Simulation summary

With PBEsol, we obtain for SC16 CuBr an a of 6.775 Å, a mass density of 6.128 g cm⁻³, a mean NN distance of 2.430 Å and a minimum nearest-neighbour distance for Cu of 2.430 Å. Experimentally, CuBr (F-43m) has a density of 5 g/cm³.

Calculations on NbTi3O8 (C2/m) with PBEsol yield an a of 9.312 Å, a cell length b of 5.927 Å, a c-axis lattice parameter of 4.657 Å, a mass density of 4.710 g cm⁻³, a mean NN distance of 1.965 Å and a conventional unit cell angle β of 90.44 degrees.

With PBE, we obtain for triclinic HfGeZr2O8 (P1) (-1.5% uniaxial strain along [100]) an a of 4.998 Å, a cell length b of 5.128 Å, a c-axis lattice parameter of 5.422 Å, a mass density of 6.777 g cm⁻³, a mean NN distance of 1.961 Å and a min. Ge–1NN distance of 1.825 Å.

Calculations on trigonal ScLuO3 (P3m1) (+1.2% biaxial strain in the (0001) plane) with PBE yield an a of 3.526 Å, a c-axis lattice parameter of 5.637 Å, a mass density of 7.330 g cm⁻³, a mean NN distance of 2.168 Å, a min. Sc–1NN distance of 2.080 Å and a distance from Sc to its farthest first-shell neighbor of 2.104 Å.

With PBE, we obtain for orthorhombic FePtAuNi (Pmmm) an a of 3.715 Å, a cell length b of 3.838 Å, a c-axis lattice parameter of 3.987 Å, a mass density of 14.80 g cm⁻³, a mean NN distance of 2.671 Å and a min. Ni–1NN distance of 2.671 Å.

Calculations on hexagonal CaNi4Si (P6/mmm) with PBE yield an a of 5.095 Å and a c-axis lattice parameter of 7.426 Å.

With PBE, we obtain for monoclinic Mg10GeBi (C2) (+1.6% biaxial strain in the (001) plane) an a of 11.17 Å, a cell length b of 5.576 Å, a c-axis lattice parameter of 9.475 Å, a mass density of 3.124 g cm⁻³, a mean NN distance of 3.070 Å and a min. Bi–1NN distance of 3.220 Å.

Calculations on orthorhombic Sr2CuO3 (Immm) with PBEsol yield an a of 3.495 Å, a cell length b of 3.916 Å, a c-axis lattice parameter of 12.51 Å, a mass density of 5.561 g cm⁻³, a mean NN distance of 2.122 Å and a min. Sr–1NN distance of 2.486 Å. As measured, Sr2CuO3 (Immm) has a = 12.72, b = 3.904, c = 3.496 Å (orthorhombic chain cuprate, powder X-ray diffraction, on the paper's own axes).

Calculations on high-temperature clinoenstatite (MgSiO3) (+0.5% uniaxial strain along [100]) with PBE yield an a of 10.23 Å, a cell length b of 8.820 Å, a c-axis lattice parameter of 5.369 Å, a mass density of 2.988 g cm⁻³, a mean NN distance of 1.711 Å and a min. O–1NN distance of 1.608 Å. In experiments on unstrained MgSiO3 (enstatite, Pbca), the density is 3.194 g/cm³ (X-ray density).

With PBEsol, we obtain for monoclinic ordered Sn0.5Ge0.5 (C2/m) (+1.5% biaxial strain in the (010) plane) an a of 6.222 Å, a cell length b of 5.548 Å, a c-axis lattice parameter of 6.101 Å, a mass density of 6.874 g cm⁻³, a mean NN distance of 2.738 Å and a min. Sn–1NN distance of 2.841 Å.

Calculations on Ge2Sb2STe4 (Cm) with PBE yield an a of 13.38 Å, a cell length b of 6.049 Å, a c-axis lattice parameter of 9.573 Å, a mass density of 5.553 g cm⁻³, a mean NN distance of 2.758 Å and a conventional unit cell angle β of 134.0 degrees.

Calculations on trigonal BiSbTe2 (P3m1) (+1.2% uniaxial strain along [1-100]) with PBE+D3(BJ) yield an a of 4.329 Å, a c-axis lattice parameter of 24.64 Å, a mass density of 7.356 g cm⁻³, a mean NN distance of 3.052 Å, a min. Bi–1NN distance of 2.994 Å and a distance from Bi to its farthest first-shell neighbor of 3.272 Å.

Calculations on Ba2SrTi3O9 (Pm) with PBE yield an a of 4.065 Å, a cell length b of 3.967 Å, a c-axis lattice parameter of 12.21 Å, a mass density of 5.479 g cm⁻³, a mean NN distance of 2.062 Å and a conventional unit cell angle β of 90.45 degrees.

With PBE, we obtain for trigonal ordered Zn0.5Cd0.5Te (P3m1) (-1.5% uniaxial strain along [11-20]) an a of 4.514 Å, a c-axis lattice parameter of 29.93 Å, a mass density of 5.505 g cm⁻³, a mean NN distance of 2.745 Å, a min. Zn–1NN distance of 2.678 Å and a distance from Zn to its farthest first-shell neighbor of 2.741 Å.

With PBEsol, we obtain for tetragonal ordered Hf0.5Ti0.5N (P4/mmm) an a of 3.094 Å, a c-axis lattice parameter of 4.366 Å, a mass density of 10.11 g cm⁻³, a mean NN distance of 2.183 Å, a min. Ti–1NN distance of 2.183 Å and a distance from Ti to its farthest first-shell neighbor of 2.188 Å.

With PBEsol, we obtain for monoclinic ordered In0.5Ga0.5P0.5Sb0.5 (Cm) (-1.6% uniaxial strain along [001]) an a of 14.03 Å, a cell length b of 4.255 Å, a c-axis lattice parameter of 11.82 Å, a mass density of 5.260 g cm⁻³, a mean NN distance of 2.478 Å and a min. Sb–1NN distance of 2.608 Å.